Within HSE06@PBE, cubic Cs2AgBiCl6 is found to have a calculated min. direct gap of 3.914 eV.
Ga4As3N in P-43m was studied in PET-OMAD-S (machine-learned potential), where its longitudinal wave velocity of the polycrystalline aggregate equals 5.076 km s⁻¹, its transverse sound velocity vt of the polycrystalline aggregate equals 2.869 km s⁻¹ and its Debye temperature from elastic constants equals 353.5 K.
When BP (F-43m) is measured, the bulk modulus is 175 GPa (polycrystal, 298 K). Within PET-OMAD-S (machine-learned potential), zinc-blende BP is found to have a K0 of 159 GPa.
LiRuAl2 in Fm-3m (on the lattice of LiRuGa2) was studied in DFT-PBEsol, where its average nearest-neighbor distance equals 2.591 Å and its average nearest-neighbor distance at the 8-coordinate Al site equals 2.591 Å.
In experiments on CaSi2 (6-layer polytype, R-3m), the resistivity is 56 μΩ cm (single crystal, 295 K). Within DFT-r2SCAN, EuGe2-type CaSi2 in P-3m1 is found to have a ρ(300 K) of 24 μΩ-cm.
stishovite (SiO2) in P42/mnm was studied in DFT-PBEsol, where its frequency of the lowest Γ-point optical mode (negative values denote imaginary frequencies) equals 216.4 cm^-1.
Within DFT-PBEsol, BaCd in R-3m is found to have a lattice parameter a of 5.871 Å, a unit-cell parameter c of 7.186 Å, a mass per unit volume of 5.801 g/cm³, an average nearest-neighbor distance of 3.593 Å and an average nearest-neighbor distance around Cd (CN = 8) of 3.594 Å.
Within DFT-PBE, PdRuGe in F-43m is found to have a formation enthalpy of -0.1 eV/atom.
LaCo2B2 in I4/mmm (under uniaxial strain of +3% in the [001] direction) was studied in PBEsol+SOC, where its density of states within about 0.2 eV of the Fermi energy equals 0.452 states/eV per atom.
L12 ScPt3 in Pm-3m (+1.5% uniaxial strain along [001]) was studied in DFT-PBEsol, where its ρ0λ within the basal plane equals 10.05 10⁻¹⁶ Ω m², its ρλ along the c-axis equals 10.39 10⁻¹⁶ Ω m², its ΔE vs. the undeformed cell equals 2.381 meV atom⁻¹ and its longitudinal stress in uniaxial tension (+) or compression (−) equals 3.178 GPa.
In the lab, unstrained ZnGeN2 (beta-NaFeO2-type orthorhombic, Pna21) shows a band gap of 3.4 eV (powder, UV-vis diffuse reflectance). ZnGeN2 in R-3m (+2.4% (0001) biaxial strain) was studied in RPBE, where its calculated min. direct gap equals 0.796 eV.
ZrSiC2 in R3m was studied in PBE0@PBE, where its calculated bandgap energy equals 2.4 eV.
LaPb3Te4 in Pm-3m was studied in rev-vdW-DF2, where its formation enthalpy equals -0.7 eV/atom.
In2AlSb3 in P3m1 was studied in DFT-PBEsol (remark: without LO-TO splitting), where its ω_max(Γ) equals 307 cm^-1.
Within DFT-PBE, antifluorite Mg2Ge is found to have a frequency of the lowest Γ-point optical mode (negative values denote imaginary frequencies) of 208.3 cm^-1.
Within PBEsol on HSE06 bands+SOC, GeC in R-3m (under uniaxial strain of +2.4% in the [0001] direction) is found to have an isotropically averaged electron mobility μe at 300 K of 467.0 cm2/V·s, a μn (∥ stress, 300 K) of 635.3 cm2/V·s and a mean transverse electron mobility (⊥ to the loading axis, 300 K) of 382.9 cm2/V·s.
Sr3PbF8 in Pm-3m was studied in DFT-PBEsol, where its K0 equals 75 GPa.
Within CHGNet 0.3.0 (machine-learned potential), hexagonal WC (+1.5% (10-10) biaxial strain) is found to have a frequency of the lowest Γ-point optical mode (negative values denote imaginary frequencies) of 314.7 cm^-1.
chalcopyrite CuInS2 in I-42d was studied in DFT-PBEsol, where its frequency of the lowest Γ-point optical mode (negative values denote imaginary frequencies) equals 72.32 cm^-1.
As measured, LiCl (Fm-3m) has a volume of 17.00 Å³/atom (diffraction). rock-salt LiCl in Fm-3m was studied in DFT-PBEsol, where its V/N equals 16 Å³/atom.
Ni3Ti2S2 in R-3m was studied in DFT-PBEsol, where its formation enthalpy equals -0.5 eV/atom.
In experiments on unstrained Sn (I41/amd), the band gap is 0 eV (a metal, no gap). beta-Sn in I41/amd (-2.4% biaxial strain in the (001) plane, other dimensions held) was studied in PBEsol+SOC, where its calculated bandgap energy equals 0.0 eV.
In experiments on unstrained GaP (zincblende, F-43m), the smallest direct gap is 2.78 eV (300 K). GaP (cell parameters taken from AlP) was studied in HSE06@PBE, where its calculated min. direct gap equals 2.629 eV.
ZrAgCuAl in P4mm was studied in DFT-PBEsol, where its elastic stiffness constant C13 equals 114.5 GPa, its elastic stiffness constant C33 equals 147.4 GPa, its elastic stiffness constant C44 equals 83.63 GPa, its directionally averaged bare plasma frequency equals 5.034 eV, its intraband plasma energy for polarisation parallel to the basal plane equals 4.998 eV and its bare c-axis plasma frequency ωp,c equals 5.104 eV.
α-Pt2Si (pressure: 3 GPa) was studied in DFT-PBEsol, where its relative change in volume ΔV/V0 equals -1.270 %.
tetragonal rutile SnO2 (-2.4% (001) biaxial strain) was studied in PET-MAD-S 1.6 (machine-learned potential), where its ΔE vs. the undeformed cell equals 14.54 meV atom⁻¹ and its average in-plane stress (tensile positive) equals -8.307 GPa.
BeZnSTe in R3m was studied in DFT-r2SCAN, where its formation enthalpy equals -0.6 eV/atom.
As measured, unstrained ZnSe (F-43m) has a volume of 22.76 Å³/atom (diffraction). ZnSe (+1% (001) biaxial strain) was studied in Stillinger-Weber (force field), where its V/N equals 23 Å³/atom.
In the lab, RbLaS2 (R-3m) shows a band gap of 3.84 eV (doped, band edge in photoluminescence excitation). Within vdW-DF-C09, RbLaS2 in R-3m is found to have a calculated bandgap energy of 2.4 eV.
Within DFT-r2SCAN, Ag in Fm-3m (at 1.5 GPa) (remark: doubtful) is found to have a density of states within about 0.2 eV of the Fermi energy of 0.255 states/eV per atom.
AlB2N2P in P3m1 (-3% (0001) biaxial strain) was studied in DFT-PBEsol, where its elastic stiffness constant C44 equals 42.39 GPa, its ΔE vs. the undeformed cell equals 24.72 meV atom⁻¹, its average in-plane stress (tensile positive) equals -12.85 GPa, its Poisson's ratio νH in the Hill approximation equals 0.338, its longitudinal wave velocity of the polycrystalline aggregate equals 10.04 km s⁻¹ and its transverse sound velocity vt of the polycrystalline aggregate equals 4.969 km s⁻¹.
NaCl-type CaTe (pressure: 8 GPa) was studied in WC, where its calculated min. direct gap equals 2.206 eV.